Simulation summary

Crystal; Symmetry; observed; Functional; Bulk modulus B0 [GPa]
ordered RbBr0.5Cl2.5; Pmc2_1; -; r²SCAN+rVV10; 15
Sc10O6Se9; P-1; -; r²SCAN+rVV10; 89
Ti8C4N3; C2/m; -; r2SCAN; 250
Ru8Al4Ge3Si6; C2/c; -; r2SCAN; 196
LiCa3Al6O12; P6_3mc; -; r2SCAN; 49
BaLa2PtO5; P4/mbm; -; r2SCAN; 125
CdZnSeS; P3m1; -; r²SCAN+rVV10; 64
Cs4HgCdSn2; P4_2/m; -; r²SCAN+rVV10; 12
thallium bismuth sulfide (TlBiS2); R-3m; bulk modulus = 37.65 GPa (powder, equation of state under pressure); r²SCAN+rVV10; 49
WMoTe2S2; Pmc2_1; -; r²SCAN+rVV10; 52
CuCd3AlTe5; C222_1; -; r²SCAN+rVV10; 48
CaLa2Cu2ZnSb4; I-42d; -; r2SCAN; 63
LuPaO4; R-3m; -; r2SCAN; 207
K2HfReO6; R-3m; -; r²SCAN+rVV10; 116
SiB4O8; C2; -; r2SCAN; 190
Ni2PdP; Cmcm; -; r2SCAN; 202
SnSb2Te4; R-3m; bulk modulus = 31.6 GPa (300 K, high-pressure powder XRD); r²SCAN+rVV10; 33
CaSn4Te5; P4/nmm; -; r²SCAN+rVV10; 45
LaNi2Si2; I4/mmm; -; r2SCAN; 124
Bi2MnTiO6; P2_1; -; r2SCAN; 60
YIn2Ga3O9; P6_3cm; -; r2SCAN; 184
Ca2PdSi; P2_1/m; -; r2SCAN; 49
K3Na2AlGe2S8; C2; -; r2SCAN; 17
Zr6ON4H2; R-3m; -; r2SCAN; 223
LiAuTl; P6_3/mmc; -; r2SCAN; 54
LiPdGa; P3m1; -; r2SCAN; 90
TaZn2Al; P4/mmm; -; r2SCAN; 145
NaNi2O4; Imma; -; r²SCAN+U; 142
BeIn2S4; Pnma; -; r2SCAN; 80
MgRu2Ir3; P-6m2; -; r2SCAN; 274
Mg5Al14Si5P24; P1; -; PBEsol; 82
Pt3S2; Cmmm; -; r²SCAN+rVV10; 144